Measurements on BP (F-43m) find an electronic permittivity of 7.8 (300 K). r²SCAN with independent particles and HSE06's gap gives hexagonal boron monophosphide (P63/mmc) a spread in the absorption edge across light polarizations of 0.00 eV, a high-frequency dielectric constant ε∞ in the independent-particle approximation of 11.19, a theoretical maximum solar cell efficiency for a film 500 nm thick of 28.8 % and a linear absorption coefficient at a wavelength of 589 nm of 27.36 per μm.
In the lab, GeS (Pnma) shows an electronic permittivity of 14.8 (along c). r²SCAN+D4 with independent particles and HSE06's gap gives monoclinic germanium(II) sulfide (C2/m) a spread in the absorption edge across light polarizations of 0.33 eV, a theoretical maximum solar cell efficiency for a film 500 nm thick of 13.3 %, a high-frequency dielectric constant ε∞ in the independent-particle approximation of 7.37 and a linear absorption coefficient at a wavelength of 589 nm of 0.89 per μm.
r²SCAN with independent particles and HSE06's gap gives monoclinic Ti2SnO6 (C2/c) (gap: HSE06, wavelength: 2000, thickness: 500) a spread in the absorption edge across light polarizations of 0.19 eV, a linear absorption coefficient at a wavelength of 2000 nm of 0.00 per μm, a theoretical maximum solar cell efficiency for a film 500 nm thick of 0.0 %, a high-frequency dielectric constant ε∞ in the independent-particle approximation of 4.86 and an Abbe number Vd of 23.0.
r²SCAN with independent particles and HSE06's gap predicts that SrSb2Te6Se4 (C2221) (gap: HSE06, wavelength: 589, thickness: 50) has a spread in the absorption edge across light polarizations of 0.02 eV, a linear absorption coefficient at a wavelength of 589 nm of 50.06 per μm, a theoretical maximum solar cell efficiency for a film 50 nm thick of 22.0 % and a high-frequency dielectric constant ε∞ in the independent-particle approximation of 16.69.
In experiments on TiO2 (rutile, P42/mnm), the electronic permittivity is 7 (single crystal, direction not clearly stated). r²SCAN with independent particles and HSE06's gap gives orthorhombic titanium(IV) oxide (Pbcn) (gap: HSE06, wavelength: 405, thickness: 500) a spread in the absorption edge across light polarizations of 0.14 eV, a linear absorption coefficient at a wavelength of 405 nm of 0.00 per μm, a theoretical maximum solar cell efficiency for a film 500 nm thick of 0.0 %, a high-frequency dielectric constant ε∞ in the independent-particle approximation of 5.89 and an Abbe number Vd of 17.8.
r²SCAN+U with independent particles and r²SCAN+U's gap gives tetragonal NbMoO4 (P-421m) a spread in the absorption edge across light polarizations of 0.01 eV, a high-frequency dielectric constant ε∞ in the independent-particle approximation of 6.64, a linear absorption coefficient at a wavelength of 589 nm of 11.07 per μm and a theoretical maximum solar cell efficiency for a film 30 nm thick of 13.6 %.
r²SCAN with independent particles and HSE06's gap gives trigonal GdAu3O6 (P-3m1) (gap: HSE06, wavelength: 589, thickness: 500) a spread in the absorption edge across light polarizations of 0.02 eV, a linear absorption coefficient at a wavelength of 589 nm of 0.00 per μm, a theoretical maximum solar cell efficiency for a film 500 nm thick of 0.9 %, a high-frequency dielectric constant ε∞ in the independent-particle approximation of 5.44 and an Abbe number Vd of 16.7.
In the lab, Ti2O3 (R-3c) shows an electronic permittivity of 31.2 (in the basal plane, IR reflectance oscillator fit). r²SCAN+U with independent particles and r²SCAN+U's gap predicts that orthorhombic dititanium trioxide (Pbca) (gap: own, wavelength: 880, thickness: 30) has a spread in the absorption edge across light polarizations of 0.04 eV, a linear absorption coefficient at a wavelength of 880 nm of 9.52 per μm, a theoretical maximum solar cell efficiency for a film 30 nm thick of 15.3 % and a high-frequency dielectric constant ε∞ in the independent-particle approximation of 6.67.
r²SCAN with independent particles and G0W0's gap predicts that monoclinic DyZrNS2 (C2/m) (gap: G0W0, wavelength: 589, thickness: 500) has a spread in the absorption edge across light polarizations of 0.29 eV, a linear absorption coefficient at a wavelength of 589 nm of 0.00 per μm, a theoretical maximum solar cell efficiency for a film 500 nm thick of 3.2 % and a high-frequency dielectric constant ε∞ in the independent-particle approximation of 6.58.
r²SCAN+rVV10 with independent particles and HSE06's gap predicts that triclinic LiCu4B10C10N10I5 (P1) (gap: HSE06, wavelength: 589, thickness: 500) has a spread in the absorption edge across light polarizations of 2.35 eV, a linear absorption coefficient at a wavelength of 589 nm of 4.89 per μm, a theoretical maximum solar cell efficiency for a film 500 nm thick of 25.7 % and a high-frequency dielectric constant ε∞ in the independent-particle approximation of 6.28.
r²SCAN with independent particles and HSE06's gap gives orthorhombic Ca2AgCuO4 (Cmce) a spread in the absorption edge across light polarizations of 0.14 eV, a high-frequency dielectric constant ε∞ in the independent-particle approximation of 9.68, a theoretical maximum solar cell efficiency for a film 30 nm thick of 18.5 % and a linear absorption coefficient at a wavelength of 589 nm of 40.68 per μm.
r²SCAN+rVV10 with independent particles and HSE06's gap predicts that rhombohedral ordered In0.5Ga0.5Se (R3m) has a spread in the absorption edge across light polarizations of 0.99 eV, a high-frequency dielectric constant ε∞ in the independent-particle approximation of 7.52, a theoretical maximum solar cell efficiency for a film 500 nm thick of 25.8 % and a linear absorption coefficient at a wavelength of 589 nm of 1.97 per μm.
r²SCAN with independent particles and HSE06's gap predicts that zircon-type NbBO4 (gap: HSE06, wavelength: 400, thickness: 500) has a spread in the absorption edge across light polarizations of 0.20 eV, a linear absorption coefficient at a wavelength of 400 nm of 0.00 per μm, a theoretical maximum solar cell efficiency for a film 500 nm thick of 0.0 %, a high-frequency dielectric constant ε∞ in the independent-particle approximation of 4.99 and an Abbe number Vd of 27.1.
r²SCAN with independent particles and HSE06's gap gives monoclinic ordered Mg0.25Cd0.75SiP2 (Cc) (gap: HSE06, wavelength: 589, thickness: 500) a spread in the absorption edge across light polarizations of 0.04 eV, a linear absorption coefficient at a wavelength of 589 nm of 0.00 per μm, a theoretical maximum solar cell efficiency for a film 500 nm thick of 5.8 % and a high-frequency dielectric constant ε∞ in the independent-particle approximation of 8.63.
r²SCAN with independent particles and HSE06's gap gives monoclinic K2CuHgSiAs3 (Pm) a spread in the absorption edge across light polarizations of 1.82 eV, a high-frequency dielectric constant ε∞ in the independent-particle approximation of 10.26, a theoretical maximum solar cell efficiency for a film 500 nm thick of 20.3 % and a linear absorption coefficient at a wavelength of 589 nm of 24.31 per μm.
r²SCAN+U with independent particles and r²SCAN+U's gap gives rhombohedral FeMoO3 (R3c) a spread in the absorption edge across light polarizations of 0.01 eV, a high-frequency dielectric constant ε∞ in the independent-particle approximation of 6.65, a linear absorption coefficient at a wavelength of 589 nm of 14.99 per μm and a theoretical maximum solar cell efficiency for a film 30 nm thick of 16.2 %.
r²SCAN+rVV10 with independent particles and HSE06's gap gives rhombohedral ordered MgTe0.5S0.5 (R3m) a spread in the absorption edge across light polarizations of 0.22 eV, a high-frequency dielectric constant ε∞ in the independent-particle approximation of 4.69, a theoretical maximum solar cell efficiency for a film 500 nm thick of 6.2 % and a linear absorption coefficient at a wavelength of 589 nm of 0.00 per μm.
r²SCAN+U with independent particles and r²SCAN+U's gap predicts that monoclinic Ca2FeOsO6 (Cm) (gap: own, wavelength: 589, thickness: 50) has a spread in the absorption edge across light polarizations of 0.08 eV, a linear absorption coefficient at a wavelength of 589 nm of 18.45 per μm, a theoretical maximum solar cell efficiency for a film 50 nm thick of 20.5 % and a high-frequency dielectric constant ε∞ in the independent-particle approximation of 7.19.
r²SCAN+U with independent particles and r²SCAN+U's gap gives TiNb3O6 (P6322) a spread in the absorption edge across light polarizations of 0.41 eV, a high-frequency dielectric constant ε∞ in the independent-particle approximation of 11.05, a linear absorption coefficient at a wavelength of 589 nm of 19.62 per μm and a theoretical maximum solar cell efficiency for a film 30 nm thick of 7.9 %.
r²SCAN+rVV10 with independent particles and HSE06's gap predicts that Rb2Cu2SeS (P-6m2) has a spread in the absorption edge across light polarizations of 2.42 eV, a high-frequency dielectric constant ε∞ in the independent-particle approximation of 5.50, a theoretical maximum solar cell efficiency for a film 500 nm thick of 31.1 % and a linear absorption coefficient at a wavelength of 589 nm of 4.68 per μm.
r²SCAN with independent particles and HSE06's gap gives trigonal HgIn2Se2 (P-3m1) a spread in the absorption edge across light polarizations of 1.08 eV, a high-frequency dielectric constant ε∞ in the independent-particle approximation of 8.24, a theoretical maximum solar cell efficiency for a film 500 nm thick of 28.6 % and a linear absorption coefficient at a wavelength of 589 nm of 3.43 per μm.
r²SCAN with independent particles and HSE06's gap predicts that Ga2As2HBr (P3m1) has a spread in the absorption edge across light polarizations of 1.40 eV, a high-frequency dielectric constant ε∞ in the independent-particle approximation of 7.06, a theoretical maximum solar cell efficiency for a film 500 nm thick of 20.4 % and a linear absorption coefficient at a wavelength of 589 nm of 1.23 per μm.
r²SCAN+U with independent particles and r²SCAN+U's gap predicts that monoclinic ordered CaLaTa0.5Nb0.5VO6 (Pc) (gap: own, wavelength: 589, thickness: 30) has a spread in the absorption edge across light polarizations of 0.05 eV, a linear absorption coefficient at a wavelength of 589 nm of 12.09 per μm, a theoretical maximum solar cell efficiency for a film 30 nm thick of 13.3 % and a high-frequency dielectric constant ε∞ in the independent-particle approximation of 6.52.
r²SCAN+U with independent particles and r²SCAN+U's gap gives LiYVWO6 (R3) a spread in the absorption edge across light polarizations of 0.10 eV, a high-frequency dielectric constant ε∞ in the independent-particle approximation of 8.25, a linear absorption coefficient at a wavelength of 589 nm of 17.21 per μm and a theoretical maximum solar cell efficiency for a film 30 nm thick of 17.0 %.